First-principles data

Cs7K2Ag3As2I6 (space group R-3m, no. 166) | HSE06 | calculated smallest direct gap: 2.46 eV | calculated band gap with SOC: 2.12 eV
Sr9Sn3O2 (space group P-3m1) | HSE06 | calculated smallest direct gap: 0.34 eV
MgAu2HfO4 (space group C2/c, no. 15) | HSE06 | calculated smallest direct gap: 2.91 eV
TlScHf2S6 (space group P-31m, no. 162) | HSE06 | calculated smallest direct gap: 2.67 eV | calculated band gap with SOC: 2.05 eV
Y6Mg3O2N2Se6F2 (space group P-1, no. 2) | HSE06 | calculated smallest direct gap: 2.81 eV
PdP4F12 (space group I-43m) | HSE06 | calculated smallest direct gap: 5.99 eV
Na2CdSe2 (space group Ibam, no. 72) | HSE06 | calculated smallest direct gap: 2.21 eV | calculated band gap with SOC: 2.12 eV
BaCa2P2 (space group P-3m1) | LAK | calculated smallest direct gap: 2.05 eV | calculated band gap with SOC: 2.04 eV
zincblende indium antimonide (space group F-43m, no. 216) | HSE06 | calculated smallest direct gap: 0.37 eV; vs lab value: band gap = 0.18 eV (cubic, 300 K)
Sc4Zr3N8 (space group R-3m, no. 166) | HSE06 | calculated smallest direct gap: 0.19 eV | calculated band gap with SOC: 0.18 eV
CoTa2F12·2H2O (space group P-1, no. 2) | r²SCAN+U+rVV10 | calculated smallest direct gap: 4.07 eV
InNHCl (space group P2_1/c, no. 14) | HSE06+D3 | calculated smallest direct gap: 3.73 eV | calculated band gap with SOC: 3.73 eV | D_calc: 4.45 g/cc | signed distance to the hull of all other phases (positive above): 15 meV/atom
SrHPO4 (strontium hydrogen phosphate) (space group P-1, no. 2) | HSE06 | calculated smallest direct gap: 7.26 eV | D_calc: 3.61 g/cc | signed distance to the hull of all other phases (positive above): 46 meV/atom; vs lab value: SrHPO4 (phase not stated): density = 3.544 g/cm³ (288 K)
MgO (space group Pm-3m) | r²SCAN0 | calculated smallest direct gap: 6.96 eV | D_calc: 3.80 g/cc | signed distance to the hull of all other phases (positive above): 836 meV/atom; vs lab value: MgO (Fm-3m): density = 3.58 g/cm³ (Irtran 5); MgO (rock salt, Fm-3m): band gap = 7.83 eV
TiGeSiO6 (space group P321, no. 150) | HSE06 | calculated smallest direct gap: 4.32 eV | calculated band gap with SOC: 4.18 eV | D_calc: 5.01 g/cc | signed distance to the hull of all other phases (positive above): 89 meV/atom
LiCu3HfTeS3 (space group R3m) | HSE06 | calculated smallest direct gap: 2.69 eV | calculated band gap with SOC: 2.41 eV | D_calc: 5.22 g/cc | signed distance to the hull of all other phases (positive above): 85 meV/atom
Cs2CaSiO4 (space group Pca2_1, no. 29) | HSE06 | calculated smallest direct gap: 5.44 eV
CaCdSe2 (space group R-3m, no. 166) | HSE06 | calculated smallest direct gap: 2.72 eV | calculated band gap with SOC: 2.47 eV
Ag2MgSiSe3S (space group Cm, no. 8) | HSE06 | calculated smallest direct gap: 2.02 eV | calculated band gap with SOC: 1.94 eV
Li2Mo2O7 (lithium dimolybdate) (space group P-1, no. 2) | r²SCAN+U+rVV10 | calculated smallest direct gap: 3.56 eV
Li2MgZrO4 (space group I-4m2, no. 119) | HSE06 | calculated smallest direct gap: 4.93 eV | calculated band gap with SOC: 4.71 eV
ZnHPTeO6 (space group P2_1, no. 4) | HSE06 | calculated smallest direct gap: 4.91 eV
SiOS3 (space group R-3, no. 148) | HSE06 | calculated smallest direct gap: 3.35 eV
Ti2SnO5 (space group Cmcm) | HSE06 | calculated smallest direct gap: 2.38 eV | calculated band gap with SOC: 2.38 eV | D_calc: 3.28 g/cc | signed distance to the hull of all other phases (positive above): 154 meV/atom
AgInSnSeS3 (space group Ima2) | r2SCAN | calculated smallest direct gap: 0.90 eV
tetragonal inverse spinel magnesium orthostannate | HSE06 | calculated smallest direct gap: 4.90 eV
Cu2HgGeTeS3 (space group Cm, no. 8) | HSE06 | calculated smallest direct gap: 0.85 eV | calculated band gap with SOC: 0.79 eV
Si6P2S9 (space group C2, no. 5) | HSEsol | calculated smallest direct gap: 3.03 eV | D_calc: 2.50 g/cc | signed distance to the hull of all other phases (positive above): 62 meV/atom
Tl3InTiGeO10 (space group Pmc21) | HSE06 | calculated smallest direct gap: 2.13 eV | calculated band gap with SOC: 2.08 eV | D_calc: 8.56 g/cc | signed distance to the hull of all other phases (positive above): 16 meV/atom
BaSi (barium monosilicide) (space group P2_12_12_1, no. 19) | r²SCANh | calculated smallest direct gap: 0.54 eV | calculated band gap with SOC: 0.50 eV | D_calc: 4.39 g/cc | signed distance to the hull of all other phases (positive above): 50 meV/atom; vs lab value: BaSi (Cmcm): density = 4.433 g/cm³ (X-ray)
Zn3RuI8 (space group P6_3mc, no. 186) | HSE06+D3 | calculated smallest direct gap: 2.48 eV | D_calc: 6.19 g/cc | signed distance to the hull of all other phases (positive above): 24 meV/atom
GaSbO3 (space group Pnma, no. 62) | HSE06+D3 | calculated smallest direct gap: 3.74 eV | calculated band gap with SOC: 3.45 eV | D_calc: 6.11 g/cc | signed distance to the hull of all other phases (positive above): 150 meV/atom